First-principles data

## Cu2SiTe3 (Cmc21)
GGA-PBEsol results
remark: doubtful
static dielectric constant: 16.4

## Br5CdClRbY (No. 1), +2% strain along the [001] axis, no transverse cell relaxation
GGA-PBEsol results
static dielectric constant: 7.4

## zinc-blende AlP (F-43m), +4.5% shear strain between [110] and [001]
r²SCAN results
static dielectric constant: 9.5
experiment: unstrained AlP (F-43m): static permittivity 9.8 (compilation)

## B2CS (No. 122)
GGA-PBEsol results
remark: doubtful
static dielectric constant: 9.3

## BaHfN2 (No. 129)
GGA-PBEsol results
remark: doubtful
static dielectric constant: 33.2

## As2BaGeO8 (No. 12)
r²SCAN+D3(BJ)-ATM results
static dielectric constant: 9.8

## F6HgSn (No. 148)
GGA-PBEsol results
static dielectric constant: 7.2

## BiO3Sc (No. 9)
r²SCAN results
static dielectric constant: 36.0

## rhombohedral perovskite AlBiO3, sheared by +6.75% between the [1-100] and [11-20] axes
r²SCAN+D3(BJ) results
static dielectric constant: 52.1
experiment: unstrained AlBiO3 (rhombohedral, R3c): static permittivity 94.2 (ceramic, 298 K)

## CuLu3O6 (No. 2)
GGA-PBEsol results
remark: doubtful
static dielectric constant: 18.1

## Cl2La2OPb2S3 (No. 6)
GGA-PBEsol results
static dielectric constant: 11.6

## AuCl2HK4 (No. 10)
r²SCAN+D3(BJ)-ATM results
static dielectric constant: 7.0

## FNa3Te (No. 221)
r²SCAN results
static dielectric constant: 9.3

## MgTe2Zn (No. 115), -1.5% equibiaxial strain in (001)
r²SCAN results
static dielectric constant: 8.8

## Ca4CdSe6Sr (No. 12), (010) in-plane biaxial strain of -3.6%, no out-of-plane cell relaxation
GGA-PBEsol results
static dielectric constant: 13.8

## Li3NaTe2 (No. 115)
GGA-PBEsol results
static dielectric constant: 8.9

## Al2MgSe4 (No. 121), +3% equibiaxial strain in (001)
r²SCAN+D3(BJ) results
static dielectric constant: 7.6

## Ba3S6Sc2 (No. 139), same cell size and shape as Ba3Lu2S6
r²SCAN results
static dielectric constant: 21.4

## Cl6MgSrTl2 (No. 148)
GGA-PBEsol results
static dielectric constant: 12.0

## CsO2Tl (No. 166)
r²SCAN results
static dielectric constant: 16.4

## monoclinic Ga2S3
r²SCAN results
static dielectric constant: 9.3
experiment: Ga2S3 (γ, F-43m): static permittivity 7.5 (298 K, infrared reflectivity)

## Br3Cd2Cl3 (No. 5), at a pressure of 1.5 GPa
r²SCAN results
static dielectric constant: 8.1

## AlCsH6NaRb (No. 216), -1% equibiaxial strain in (001)
r²SCAN results
static dielectric constant: 8.1

## PbB2SnO6 (R-3), +2% uniaxial strain along [0001]
r²SCAN results
static dielectric constant: 14.9

## AlCa2GaO10Ta2 (No. 5)
r²SCAN results
static dielectric constant: 28.1

## CsK2Br3 (Immm), at 2 GPa
r²SCAN results
static dielectric constant: 4.7

## F5KNaORbTi (No. 44)
r²SCAN+D3(BJ) results
static dielectric constant: 7.3

## Ca2O7V2 (No. 2), (001) in-plane biaxial strain of +2%, no out-of-plane cell relaxation
GGA-PBEsol results
static dielectric constant: 18.6

## Cs2LiAlCl6 (Fm-3m), at 1.5 GPa
r²SCAN+D4 results
static dielectric constant: 10.7

## BO4Sb (No. 216)
GGA-PBEsol results
static dielectric constant: 6.5

## I4LiNa2Tl (No. 65)
r²SCAN+D3(BJ) results
static dielectric constant: 11.9

## KRb3SeTe (No. 160)
GGA-PBEsol results
static dielectric constant: 6.5